First-principles data

Within PBE0, rhombohedral Mg4 Se5 Zn1 (R-3m, #166) is found to have a calculated E_gap of 2.56 eV.

Within r²SCAN+rVV10, hexagonal Mo3 Se8 W1 (P-6m2, #187) (-1.5% uniaxial strain along [11-20]) is found to have a calculated E_gap of 1.00 eV.

CaV2O6 (C2/m) (+1% uniaxial strain along [001]) was studied in hybrid DFT (HSE06), where its calculated E_gap equals 4.51 eV.

tetragonal Mg1 S3 Zn2 (I-4m2, #119) was studied in r²SCAN0, where its calculated E_gap equals 4.65 eV.

Li5PS (P4/mmm) was studied in DD-r²SCANH, where its calculated E_gap equals 2.77 eV.

Within HSE06+D3(BJ), hexagonal Te2 Ti1 (P6_3mc, #186) (+4.5% biaxial strain in the (0001) plane) is found to have a calculated E_gap of 0.00 eV. As measured, unstrained Te2 Ti1 (P-3m1) has a band gap of 0 eV (metallic, no gap).

InPd2Ga (Cmcm) was studied in hybrid DFT (HSE06), where its calculated E_gap equals 0.00 eV.

tetragonal F1 I1 Rb1 (I4/mmm, #139) was studied in hybrid DFT (HSE06), where its calculated E_gap equals 2.56 eV.

3C-SiC (F-43m) (+2.25% shear strain between [110] and [001]) was studied in DD-PBE0, where its calculated E_gap equals 2.21 eV. Measurements on unstrained SiC (3C, F-43m) find a band gap of 2.39 eV (298 K).

Within hybrid DFT (HSE06), tetragonal Cd1 Hg1 S4 Zn2 (I-42m, #121) is found to have a calculated E_gap of 2.03 eV.

TaPdIn (Cmcm) was studied in HISS, where its calculated E_gap equals 0.00 eV.

Within DD-RSH-CAM, trigonal Al5 Ga1 N6 (P3m1, #156) (-2% uniaxial strain along [0001]) is found to have a calculated E_gap of 5.03 eV.

Within hybrid DFT (HSE06), triclinic Ge3 O8 Si1 (P1, #1) is found to have a calculated E_gap of 6.04 eV.

trigonal S1 Se1 Zr1 (P3m1, #156) was studied in HSE06+D3(BJ), where its calculated E_gap equals 1.33 eV. Measurements on S1 Se1 Zr1 (alloy, P-3m1) find a band gap of 1.32 eV (optical absorption).

Within hybrid DFT (HSE06), rhombohedral Al1 As3 Ga3 P1 (R3m, #160) is found to have a calculated E_gap of 1.62 eV.

orthorhombic Ge6 Ir1 Pt1 Sr2 (Amm2, #38) was studied in hybrid DFT (HSE06), where its calculated E_gap equals 0.00 eV.

Within hybrid DFT (HSE06), monoclinic Hf2 N4 Ta1 Zr1 (P2/m, #10) (on the lattice of ZrTi2TaN4) is found to have a calculated E_gap of 0.00 eV.

Within hybrid DFT (HSE06), tetragonal Mg3 O4 Zn1 (P4/nmm, #129) (-1.5% biaxial strain in the (001) plane) is found to have a calculated E_gap of 4.46 eV.

trigonal Cl6 Cs2 In1 Li1 (P-3m1, #164) (+0.75% uniaxial strain along [1-100]) was studied in hybrid DFT (HSE06), where its calculated E_gap equals 5.10 eV.

trigonal C1 N4 Zr2 (P-3m1, #164) was studied in DFT-PBEsol, where its calculated E_gap equals 2.02 eV.

Within HSE12s+SOC, ZrSi2 (Cmcm) is found to have a calculated E_gap of 0.00 eV. In experiments on ZrSi2 (Cmcm), the band gap is 0 eV (metallic, no gap).

Within hybrid DFT (HSE06), rhombohedral Al4 Ga1 P1 Sb4 (R3m, #160) (+3% biaxial strain in the (0001) plane, other dimensions held) is found to have a calculated E_gap of 0.62 eV.

rhombohedral Co3 Ge1 Pt1 Si3 (R3, #146) (on the lattice of Co3NiGeSi3) was studied in DFT (r2SCAN), where its calculated E_gap equals 0.00 eV.

2H-CuAlO2 (P63/mmc) was studied in DFT (LDA), where its calculated E_gap equals 2.02 eV.